We ran DFT (LDA) on Mo2SSe3 in Imm2 (+2% biaxial strain in the (010) plane, other dimensions held) and found that its hole effective mass (harmonic mean over directions) is 0.749 m₀, its ΔE vs. the undeformed cell is 11.78 meV/atom and its mean in-plane stress σ_∥ (positive = tensile) is 4.725 GPa. When Mg2ZnO3 in #164 (uniaxial strain ε = +1% along [0001]) is calculated with revPBE+D3(BJ), the hole effective mass (harmonic mean over directions) is 1.084 m₀, the ΔE vs. the undeformed cell is 0.795 meV/atom and the σ (uniaxial, tension positive) is 2.718 GPa. When defect chalcopyrite zinc thiogallate (biaxially strained by +1% in the (001) plane) is calculated with DFT-PBE, the hole effective mass (harmonic mean over directions) is 0.477 m₀, the ΔE vs. the undeformed cell is 0.851 meV/atom and the mean in-plane stress σ_∥ (positive = tensile) is 0.631 GPa. When CsYO2 in P63/mmc is calculated with DFT-PBE, the hole effective mass (harmonic mean over directions) is 1.058 m₀. When InGa3Al2P6 in #156 (using the InGa3Al2As6 cell parameters) is calculated with DFT-PBE, the hole effective mass (harmonic mean over directions) is 0.200 m₀. We ran PBE+D3(BJ) on Sn4S7Se in #8 (biaxially strained by -1.5% in the (100) plane) (remark: doubtful) and found that its hole effective mass (harmonic mean over directions) is 0.517 m₀. We ran DFT-PBEsol on Al5BN6 in R3 and found that its hole effective mass (harmonic mean over directions) is 0.701 m₀. We ran DFT-r2SCAN on CaGe6N8 in Imm2 and found that its hole effective mass (harmonic mean over directions) is 1.513 m₀. When Ag3AuI4 in #156 is calculated with PBE+D3(BJ), the hole effective mass (harmonic mean over directions) is 0.697 m₀. When Cs4Au6S5 in #157 (biaxially strained by +1.5% in the (0001) plane) is calculated with PBEsol+D3(BJ) (remark: doubtful: it relaxed to a cell whose proportions differ from the given one's by over 8%), the hole effective mass (harmonic mean over directions) is 1.524 m₀, the ΔE vs. the undeformed cell is 1.586 meV/atom and the mean in-plane stress σ_∥ (positive = tensile) is 0.611 GPa. We ran DFT-PBEsol on NaLaHf2O6 in #121 (uniaxial strain ε = -1% along [001]) and found that its hole effective mass (harmonic mean over directions) is 1.148 m₀, its ΔE vs. the undeformed cell is 1.437 meV/atom and its σ (uniaxial, tension positive) is -3.392 GPa. When orthorhombic germanium monosulfide is calculated with GLLB-SC, the hole effective mass (harmonic mean over directions) is 0.649 m₀. In the lab, it shows a hole mass of 2.44 m_e (orthorhombic layered, along c, 77 K, ARPES). When BaPbTi2O6 in #25 (biaxially strained by +3% in the (001) plane) is calculated with DFT-PBE, the hole effective mass (harmonic mean over directions) is 0.930 m₀. We ran DFT-PBE on Pb8Cd2S5Te5 in #8 (+2% [100] uniaxial strain, lateral dimensions fixed) (remark: doubtful) and found that its hole effective mass (harmonic mean over directions) is 0.727 m₀. When AuAlAsI in #160 is calculated with DFT-PBE, the hole effective mass (harmonic mean over directions) is 0.243 m₀. We ran rev-vdW-DF2 on indium(I) iodide in #63 (uniaxial strain ε = +1.6% along [010]) (remark: doubtful) and found that its hole effective mass (harmonic mean over directions) is 0.282 m₀.